r²SCAN+rVV10 gives AgAuP3 [C2/m] an atomic volume of 19.2 A^3/atom. DFT (r2SCAN) gives rhombohedral La₆UO₁₂ [R-3] an atomic volume of 16.7 A^3/atom. Experiment gives it a volume of 16.62 Å³/atom (diffraction). DFT (r2SCAN) gives ZrC [P63/mmc] an atomic volume of 13.8 A^3/atom. In the lab, ZrC (Fm-3m) shows a volume of 12.98 Å³/atom (298 K, diffraction). r²SCAN+rVV10 predicts that SnTa2MoS6 [P6322] has an atomic volume of 20.4 A^3/atom.